Calculated properties

Y4AgHg2In in R-3m by PET-OMat-S (machine-learned potential) → shear modulus (VRH average) 21.01 GPa, Young's modulus E in the Hill approximation 56.32 GPa, single-crystal elastic constant C11 95.28 GPa, single-crystal elastic constant C12 46.36 GPa, single-crystal elastic constant C13 36.35 GPa, single-crystal elastic constant C33 100.8 GPa
Ba3ZrHf2O9 in P4/mmm by GGA-PBEsol → electron effective mass 0.49 m_0
Ni₃Co₃P₂As₄ in Cm, monoclinic by r²SCAN (remark: doubtful: it includes the strain energy of another functional's geometry) → formation energy from the elements -0.32 eV atom⁻¹
1T-PtSe2 in P-3m1 by vdW-DF-cx → single-crystal elastic constant C13 41.24 GPa, single-crystal elastic constant C33 42.93 GPa, single-crystal elastic constant C44 33.84 GPa, Poisson's ratio (Hill) 0.265; vs observed: PtSe2 (layered, P-3m1): C33 = 31.8 GPa (film, low-frequency Raman and coherent phonon spectroscopy)
AlBN₂ in P3m1, trigonal by GGA-PBEsol → static k value 10.3
GeSn₅N₈ in F-43m, cubic, -1.5% uniaxial strain along [001] by r²SCAN → theoretical minimum direct energy gap 0.839 eV
Mn₃Ta₃Sb₂ in Pmm2, orthorhombic by GGA-PBE → total magnetic moment per atom 0.69 μB per atom
ZrMoSe₄, sheet, on the lattice of MoReSe4 by r²SCAN → work function Φ 5.56 eV
Ti₃Pb₂BaO₉ in Cmmm, orthorhombic by GGA-PBE → average volume per atom 12.8 A^3/atom
lithium hexafluorophosphate in R-3, rhombohedral by HSE06@PBE → theoretical E_gap 10.44 eV
WNb₂HfN₄ in Pmm2, orthorhombic, +0.5% biaxial strain in the (001) plane by GGA-PBEsol → longest Nb–neighbour distance in the first coordination sphere 2.239 Å, εzz (z normal to the (001) plane) -0.309 %
iron phosphorus trisulfide in C2/m, monoclinic, +2.4% biaxial strain in the (001) plane, other dimensions held by r²SCAN (remark: not the ground state) → total magnetic moment per atom 0.00 μB per atom
B2 PdCu in Pm-3m by GGA-PBEsol → average volume per atom 13.0 A^3/atom; vs observed: volume = 13.34 Å³/atom (diffraction)
ZnCd₂CuO₄ in Pm, monoclinic by PBE+D4 → total magnetic moment per atom 0.13 μB per atom
InSbSe₃ in R3m, rhombohedral, at 4 GPa by r²SCAN → N(E) within ~0.2 eV of EF 0.355 states/eV per atom
Sn2InN in P63/mmc, on the lattice of Ti2InN by GGA-PBEsol → theoretical E_gap 0.00 eV
MoVS4 in P-6m2, +2% uniaxial strain along [1-100] by GGA-PBEsol → N(E) within ~0.2 eV of EF 0.405 states/eV per atom, spin polarization near EF -28.80 %, largest atomic spin magnetic moment 0.487 Bohr magnetons
Ru₂Mo₂CP₃ in P3m1, trigonal by LAK → N(E) within ~0.2 eV of EF 0.584 states/eV per atom
GaCa₂SbO₆ in P4/mmm, tetragonal by HSE → theoretical minimum direct energy gap 3.287 eV
AlGaIn₂O₆ in P-6m2, hexagonal, on the lattice of Sc2GaAlO6 by GGA-PBEsol → mean NN distance 1.924 Å, mean bond length between the In site and its 6 nearest neighbours 2.146 Å
GaYO₃ in C2/m, monoclinic by r²SCAN → formation energy from the elements -2.88 eV atom⁻¹
Al₂Cd₃O₆ in R3m, rhombohedral, on the lattice of Cd3Ga2O6 by GGA-PBE (remark: doubtful) → N(E) within ~0.4 eV of EF 0.043 states/eV per atom
boron nitride in P6₃/mmc, hexagonal, +3.6% biaxial strain in the (0001) plane by r²SCAN → electron effective mass 0.57 m_0
Fe₂SeO₆ in P321, trigonal by r²SCAN → total magnetic moment per atom 0.00 μB per atom
NbTaC in P-3m1, trigonal, +0.75% biaxial strain in the (11-20) plane by GGA-PBE → softest optical mode frequency at q = 0 (negative if unstable) 72.22 cm^-1
NbOTe in Cmmm, orthorhombic, on the lattice of NbOSe by GGA-PBE → N(E) within ~0.2 eV of EF 0.524 states/eV per atom
CuNi₂Pt in P-6m2, hexagonal by GGA-PBE → total magnetic moment per atom 0.33 μB per atom
PbSiGe2 in P3m1 by r²SCAN+rVV10 (remark: doubtful: it includes the strain energy of another functional's geometry) → formation energy from the elements 0.26 eV atom⁻¹
CuSnO₂ in P4mm, tetragonal by r²SCAN+rVV10 → N(E) within ~0.2 eV of EF 0.340 states/eV per atom, average Fermi velocity 3.960 10⁵ m/s
AlGaY₂P₄ in Cm, monoclinic by GGA-PBEsol → density ρ 3.288 g/cm3, mean NN distance 2.447 Å, a-axis length 15.56 Å, b-axis lattice constant 4.089 Å, c 7.074 Å, conventional unit cell angle β 116.6 °
magnesium titanate in C2/m, monoclinic by GGA-PBE → average volume per atom 11.4 A^3/atom; vs observed: MgTiO3 (R-3): volume = 10.25 Å³/atom (diffraction)
GaInSSe, sheet by HSE06@PBE → theoretical E_gap 2.12 eV